DFT results

SevenNet-0 (machine-learned potential) predicts that CsCl-type CaHg (Pm-3m) has a shear modulus (VRH average) of 14.00 GPa, a polycrystalline Young's modulus (Hill) of 37.28 GPa, a single-crystal elastic constant C11 of 53.81 GPa, a single-crystal elastic constant C12 of 28.43 GPa, a single-crystal elastic constant C44 of 14.95 GPa and a Poisson's ratio (Voigt–Reuss–Hill average) of 0.332.

DFT-r2SCAN predicts that Cu<sub>12</sub>Zn<sub>3</sub>Sn (#123) has a theoretical bandgap of 0.00 eV.

BLYP gives MgPdAu<sub>6</sub> (#139) ((001) in-plane biaxial strain of -0.8%) a theoretical bandgap of 0.00 eV.

DD-RSH-CAM predicts that RaMgAsH (#156) has a theoretical direct gap E<sub>g</sub>,dir of 2.888 eV.

DFT-PBEsol predicts that Y<sub>2</sub>FeO<sub>4</sub> (#139) (6 GPa) has a DOS within ~0.2 eV of E<sub>F</sub> of 0.267 states/eV per atom, an electron spin polarization in an energy window around E<sub>F</sub> of -66.50 % and a largest atomic spin magnetic moment of 2.232 Bohr magnetons.

DFT (LDA) predicts that PAs<sub>3</sub>Te<sub>6</sub> (#11) (remark: doubtful: it includes the strain energy of another functional's geometry) has an E<sub>f</sub> of 0.10 eV atom⁻¹.

r²SCAN+rVV10 predicts that GeTe2 (P63mc) has a calculated density of 6.650 g/cm^3, an average nearest-neighbor distance of 2.860 Å, a unit cell dimension a of 4.051 Å, a unit-cell edge length c of 11.52 Å and an average distance from the Ge site to its 6 nearest neighbors of 2.870 Å.

HSE06+D3(BJ) predicts that CO<sub>2</sub> (#64) (4 GPa) has a theoretical bandgap of 8.51 eV.

In the lab, C4H9N (P21/c) shows a volume of 8.10 Å³/atom (170 K, diffraction). r²SCAN+rVV10 gives C<sub>4</sub>H<sub>9</sub>N (#14) a volume of 7.4 Å^3/atom.

MACE-MPA-0 (machine-learned potential) predicts that Ru<sub>4</sub>Cu (#87) has a shear modulus (VRH average) of 129.3 GPa, a polycrystalline Young's modulus (Hill) of 334.5 GPa, a single-crystal elastic constant C11 of 411.7 GPa, a single-crystal elastic constant C12 of 193.6 GPa, a single-crystal elastic constant C13 of 208.1 GPa and a single-crystal elastic constant C33 of 385.7 GPa.

vdW-DF predicts that Cd<sub>2</sub>HgS<sub>2</sub>Se (#44) has a bulk modulus B of 45 GPa.

rev-vdW-DF2 predicts that SnC<sub>2</sub>O<sub>4</sub> (#15) (remark: doubtful) has a conduction-band effective mass of 4.20 mₑ.

DFT-HSE06 gives Si<sub>2</sub>SO<sub>3</sub> (#5) (ordering with C2 symmetry, 38% of pairs unlike) an E<sub>f</sub> of -2.36 eV atom⁻¹.

PET-OMAD-S (machine-learned potential) gives Nb<sub>3</sub>Cu<sub>2</sub>Al<sub>4</sub> (#12) (remark: without LO-TO splitting) a highest Γ-point phonon frequency of 435 cm^-1.

PET-OMat-S (machine-learned potential) predicts that PbZn<sub>6</sub>Te<sub>7</sub> (#160) has a volume of 31.7 Å^3/atom.

As measured, BiF3 (Fm-3m) has a volume of 12.10 Å³/atom (295 K, diffraction). DFT-PBEsol gives cubic BiF<sub>3</sub> a volume of 11.5 Å^3/atom.

DFT-r2SCAN predicts that LuWO<sub>4</sub> (#65) has a calculated density of 9.341 g/cm^3, an average nearest-neighbor distance of 1.990 Å, a unit cell dimension a of 6.722 Å, a unit-cell edge length b of 6.858 Å, a unit-cell edge length c of 3.261 Å and an average distance from the Lu site to its 6 nearest neighbors of 2.200 Å.

SevenNet-0 (machine-learned potential) predicts that Hf<sub>6</sub>ZnBi<sub>2</sub> (#189) (remark: without LO-TO splitting) has a highest Γ-point phonon frequency of 202 cm^-1.

DFT-r2SCAN predicts that Ba<sub>2</sub>Cu<sub>6</sub>In (#164) (using the Ba<sub>2</sub>Ag<sub>6</sub>In cell parameters) has an average nearest-neighbor distance of 2.803 Å and an average distance from the Cu site to its 5 nearest neighbors of 2.721 Å.

HSE03 gives Ag<sub>4</sub>CuAl<sub>3</sub> (#10) a DOS within ~0.2 eV of E<sub>F</sub> of 0.229 states/eV per atom.

vdW-DF2 gives Ga<sub>5</sub>Al<sub>3</sub>PSb<sub>7</sub> (#25) (remark: doubtful: it includes the strain energy of another functional's geometry) an E<sub>f</sub> of -0.21 eV atom⁻¹.

HSE06+D3 gives Hf<sub>2</sub>TiSSe<sub>5</sub> (#156) ((0001) in-plane biaxial strain of +0.5%) an out-of-plane strain normal to (0001) of -0.166 %.

DFT-PBEsol predicts that BaAg<sub>2</sub>Ge<sub>2</sub> (#139) (+2.4% [100] uniaxial strain, lateral dimensions fixed) has a DOS within ~0.2 eV of E<sub>F</sub> of 0.366 states/eV per atom, an energy difference ΔE with respect to the unstrained lattice of 4.344 meV/atom and an applied uniaxial stress (σ > 0 for tension) of 2.699 GPa.

PET-OMat-S (machine-learned potential) gives Ga5SiTe4 (I4/m) a bulk modulus B of 24 GPa.